GeSi2O6 (C2/c) by r²SCAN → magnetization M 0.00 μB/atom
RbMnO2 (I-42d) by r2SCAN+rVV10 → magnetization M 0.00 μB/atom
KNb(PO₄)₂ (C2/m) by r²SCAN → magnetization M 0.00 μB/atom
K₂NaAgF₆ (Fm3̄m) by r²SCAN → magnetization M 0.00 μB/atom
Sr₂Pb (Fm3̄m) by r²SCAN → magnetization M 0.00 μB/atom
Cs₃Mg₂HgBi₃ (Pmmn) by r2SCAN+rVV10 → magnetization M 0.00 μB/atom
RbLa₂I₅ (I4/mcm) by HSE06+D3 → magnetization M 0.00 μB/atom
KCu₂O₂ (Cmcm) by HSE → magnetization M 0.00 μB/atom
Mn₆PtAu₂ (I4/mmm) by r²SCAN → magnetization M 0.00 μB/atom
ZnIn3AsS4 (P1) by r²SCAN → magnetization M 0.00 μB/atom
La₆Sn₃I₂Cl₄ (P3̄m1) by r2SCAN+rVV10 → magnetization M 0.00 μB/atom
ordered Li₂Zr₀.₅Ti₀.₅N₂ (Pmm2) by HSE → magnetization M 0.00 μB/atom
NaLi₅(CO₃)₃ (Pm) by HSE → magnetization M 0.00 μB/atom
NaLiTiO₃ (C2/m) by r²SCAN → magnetization M 0.00 μB/atom
KCoAsO₄ (R3̄) by r2SCAN+U → magnetization M 0.00 μB/atom [expt.: saturation moment per atom = 0.3143 μB (powder, in a saturating field, 2 K, SQUID magnetisation)]
TlCaI3 (R3c) by vdW-DF-cx → magnetization M 0.00 μB/atom